First-principles data

formula & symmetry & case & theory & remark & result & experiment \\
\hline
ordered Hf0.8Zr0.2S1.8Te0.2 & P3m1, No. 156 & uniaxial strain ∥ [11-20]: +3% & optB88-vdW & - & volume 23 Å³/atom & - \\
CuMo4Nb2Pt & Pmmm, No. 47 & - & HSE06 hybrid DFT & doubtful: it includes the strain energy of another functional's geometry & energy of formation 0.0 eV/atom & - \\
In3Na3S4Se2 & C2/m, No. 12 & - & r2SCAN meta-GGA & - & mean distance from Se to its 6 nearest neighbours 2.860 Å; mean distance from S to its 6 nearest neighbours 2.799 Å & - \\
ordered PbHg0.5Zn0.5S2 & P3m1, No. 156 & cell parameters taken from Cd2HgZnS4 & HSE06 hybrid DFT & - & mean distance to the nearest neighbour 2.469 Å; mean distance from the Pb site to its 4 nearest neighbours 2.680 Å & - \\
ordered Hf0.5Zr0.5VSn & Cmcm, No. 63 & - & r2SCAN+D3(BJ)-ATM+SOC & - & density of states within about 0.4 eV of the Fermi level 0.621 states/eV per atom & - \\
As3HfLaZn & P21/m, No. 11 & - & HSE06 hybrid DFT & - & density of states within about 0.4 eV of the Fermi level 0.089 states/eV per atom & - \\
SiN2 & Pa-3 & -1.2% biaxial strain in the (001) plane & r2SCAN meta-GGA & - & static permittivity 10 & - \\
Sn3GeO8 & Immm & - & DFT (PBEsol) & - & energy of formation -1.7 eV/atom & - \\
AuZn2AlTe4 & I-42m & - & optPBE-vdW & - & energy of formation -0.4 eV/atom & - \\
Ca2O4Sn & Pbam, No. 55 & (001) plane strained biaxially by +1.5% & r2SCAN+rVV10 & - & calculated smallest direct gap 3.438 eV & unstrained Ca2O4Sn (Pbam): band gap = 5.05 eV \\
ordered Mo0.75W0.25O3 & Pm, No. 6 & - & HISS & doubtful: the cell and its end members may not have kept one structure & energy of mixing from WO3 and MoO3 in the Pbcm structure 2.911 meV/atom & - \\
HfMg2Zn6 & P6/mmm, No. 191 & - & r2SCAN+D3(BJ)-ATM & - & energy of formation -0.1 eV/atom & - \\
B3 OZn & - & uniaxial strain ∥ [001]: -2.4% & DFT-LDA & without LO-TO splitting & top optical phonon 416 cm-1 & unstrained OZn (P63mc): highest zone-centre phonon = 551.7 cm⁻¹ (single crystal, 10 K, inelastic neutron scattering) \\
Ag2TeCl6 & R-3 & - & r2SCAN+D3(BJ) & without LO-TO splitting & top optical phonon 277 cm-1 & - \\
Al2SiTe & I-42d, No. 122 & - & HSE06 hybrid DFT & - & lattice constant a 5.951 Å; lattice constant c 11.91 Å; density 3.303 g/cm³; mean distance to the nearest neighbour 2.509 Å; shortest distance from Te to its first shell of neighbours 2.740 Å; longest distance from Te to its first shell of neighbours 2.740 Å & - \\
Au2Cu2SbSn & I4mm, No. 107 & - & SevenNet-l3i5 (machine-learned potential) & - & volume 19 Å³/atom & - \\
As3Ga2In4Sb3 & P3m1, No. 156 & uniaxial strain ∥ [1-100]: -1% & PET-OMat-S (machine-learned potential) & - & lowest optical phonon at the zone centre (negative if imaginary) 23.47 cm⁻¹ & - \\
Ta5Ni & P-1 & - & optB86b-vdW & - & density of states within about 0.4 eV of the Fermi level 0.912 states/eV per atom & - \\
ordered LiBa0.5Ca0.5Sb & P-3m1, No. 164 & - & MS0 & - & energy of formation -1.0 eV/atom & - \\
geikielite (MgO3Ti) & - & uniaxial strain ∥ [1-100]: -3.6% & AM05 & - & energy relative to the unstrained cell 10.82 meV/atom; uniaxial stress, positive in tension -9.335 GPa & - \\
CaGa2PdPt & I-4m2, No. 119 & - & r2SCAN meta-GGA & - & energy of formation -0.8 eV/atom & - \\
ordered ZrS1.5Te0.5 & Pm, No. 6 & - & r2SCAN+D3(BJ) & - & energy of formation -1.7 eV/atom & - \\
A15 Nb3Sn & - & +2% strain along [111], no Poisson relaxation & r2SCAN meta-GGA & - & calculated band gap 0.0 eV & unstrained Nb3Sn (A15, Pm-3n): band gap = 0 eV (a metal, no gap) \\
FeO7P2Zn & P1, No. 1 & - & WC & doubtful: it includes the strain energy of another functional's geometry & energy of mixing from Fe2P2O7 and Zn2P2O7 in the C2/m structure 10.14 meV/atom & - \\
MgO3V & Cmcm, No. 63 & (100) plane strained biaxially by -0.8% & PET-OMat-S (machine-learned potential) & - & energy relative to the unstrained cell 1.454 meV/atom; mean in-plane stress, positive in tension -2.028 GPa & - \\
Cu5InF8 & I-4 & - & HSE06 hybrid DFT & - & energy of formation -1.5 eV/atom & - \\
ordered GaP0.5Sb0.5 & Pmn21, No. 31 & - & DFT-LDA & doubtful: it includes the strain energy of another functional's geometry & energy of formation -0.2 eV/atom & - \\
Ba2BrN2 & C2/c, No. 15 & - & HSE06 hybrid DFT & - & calculated band gap 0.0 eV & - \\
AuCd2InSe4 & Cm & - & HSE06 hybrid DFT & - & calculated smallest direct gap 0.358 eV & - \\
KS3Tl & Cmc21, No. 36 & +1.12% shear, axes [001] and [010] & r2SCAN meta-GGA & - & mean distance to the nearest neighbour 2.515 Å; shortest distance from K to its first shell of neighbours 3.142 Å; longest distance from K to its first shell of neighbours 3.634 Å & - \\
ordered Ba0.5Ca1.5La & P4/mmm, No. 123 & - & r2SCAN meta-GGA & - & calculated band gap 0.0 eV & - \\
PTa & I41md, No. 109 & uniaxial strain ∥ [110]: -0.8% & DFT (PBEsol) & without LO-TO splitting & top optical phonon 410 cm-1 & unstrained PTa (non-centrosymmetric body-centred tetragonal (NbAs type), I41md): highest zone-centre phonon = 410.9 cm⁻¹ (single crystal, 300 K, polarized micro-Raman) \\